First-principles data

compound & symmetry & case & functional & remark & result & lab value \\
\hline
RbAg2AsS4 & No. 121 & (101)-oriented surface & r2SCAN+rVV10 & - & surface energy σ 0.3 J/m² & - \\
andalusite (Al2SiO5) & - & - & r²SCAN & - & volume per atom 11 Å3/atom & volume 10.71 Å³/atom (295 K, diffraction) \\
zircon-type ScVO4 & - & - & DD-RSH-CAM & - & theoretical DD-RSH-CAM minimum direct gap minus fundamental gap 0.00 eV & - \\
NiInCr4Se8 & No. 216 & - & Boltzmann equation in r2SCAN & - & fractional contribution of intermode tunnelling to κ_ph at room temperature from the phonon Boltzmann equation in r2SCAN 2.24 %; average phonon linewidth-to-frequency ratio at room temperature from the Boltzmann transport equation with r2SCAN 0.64 % & - \\
Fe5Si2B & No. 140 & - & r2SCAN+DMFT at 600 K with a fixed double counting & - & T_vis of a 10 nm metal film from DMFT 29 %; paramagnetic gap from the DMFT optics calculation 0.0 eV; DMFT optical spectral weight below 0.5 eV relative to band theory 81 %; DMFT absorption coefficient at 5000 nm 28.6 per μm; DMFT-calculated reflectivity R at λ = 5000 nm 84 %; α_sol (flat surface, DMFT) 46 % & - \\
NdPdI & No. 164 & - & HSE06 & 4f levels left out & theoretical energy band gap 0.8 eV & - \\
BaBi2 & No. 11 & compare: mixture & PBEsol against the same mixture relaxed again & - & ΔE vs. competing-phase mixture (PBEsol) -11 meV/atom & - \\
Mg2SeS & No. 115 & temperature: 300, mass of: Se, mass: 32.1 & Boltzmann equation in r2SCAN, with Se's mass set to 32.1 & - & average lattice thermal conductivity at room temperature (BTE, r2SCAN) with the atomic mass of one element changed 31.94 W/m-K; lattice thermal conductivity along the most conductive direction at room temperature (BTE, r2SCAN, atomic mass of one element changed) 32.99 W/m-K; lattice thermal conductivity along the least conductive direction at room temperature (BTE, r2SCAN, one element's atomic mass modified) 29.84 W/m-K; κ_L,max/κ_L,min at room temperature (r²SCAN, BTE, mass of one element modified) 1.11; isotopically pure average lattice thermal conductivity at room temperature (r2SCAN, BTE, one element's mass changed) 33.89 W/m-K; average frequency-normalised phonon broadening at room temperature from Boltzmann transport in r2SCAN with a modified mass for one element 0.69 % & - \\
GdNpTe4 & P4mm & - & r²SCAN & - & 58.4 nm reflectivity calculated with time-dependent DFT 1.48 %; 30.4 nm reflectivity calculated with time-dependent DFT 0.34 %; attenuation length at a wavelength of 58.4 nm from time-dependent DFT 37.1 nm; attenuation length at a wavelength of 30.4 nm from time-dependent DFT 27.2 nm & - \\
Mg14HgCdO16 & No. 123 & - & r²SCAN & - & Λ at κ_cum/κ_L = 0.5 (r2SCAN phonon BTE, 300 K) 18.1 nm; isotopically pure average lattice thermal conductivity at room temperature (r2SCAN, BTE) 7.01 W/m-K; Γ_4ph/Γ_total of heat-carrying phonons at room temperature (r2SCAN, BTE) 8.3 % & - \\
L11 NiCu & No. 166 & - & r2SCAN, from the Fermi surface & - & average plasma frequency 5.70 eV & - \\
chalcopyrite CuAlS2 & I-42d & temperature: 300, grain: 20, mass of: Cu, mass: 24.3 & Boltzmann equation in r2SCAN, with Cu's mass set to 24.3 & - & κ_l,avg (T = 300 K, grain size 20 nm, BTE/r2SCAN, mass of one species altered) 2.90 W/m-K & - \\
Co3(C2O4)(SeO3)2 & No. 12 & - & r2SCAN+U & - & formation enthalpy -1.2 eV/atom & - \\
orthorhombic ZnAs & - & - & r²SCAN & - & ρ 6.00 g/cm^3; energy relative to competing phases 23 meV/atom; cohesive energy of the solid 2.37 eV/atom & - \\
SrPd6P2 & No. 205 & - & r²SCAN & - & bulk modulus K 137 GPa & - \\
KSnSb & No. 186 & temperature: 600, bands: hse06, doping: 19 & Boltzmann transport with scattering in proportion to the density of states (r2SCAN's bands fitted to HSE06's, with spin-orbit coupling) & - & Seebeck coefficient α at 600 K for 10¹⁹ cm⁻³ electron doping with relaxation time τ ∝ 1/DOS -216 uV/K; Seebeck coefficient α at n_h = 10¹⁹ cm⁻³ and T = 600 K with relaxation time τ ∝ 1/DOS 206 uV/K & - \\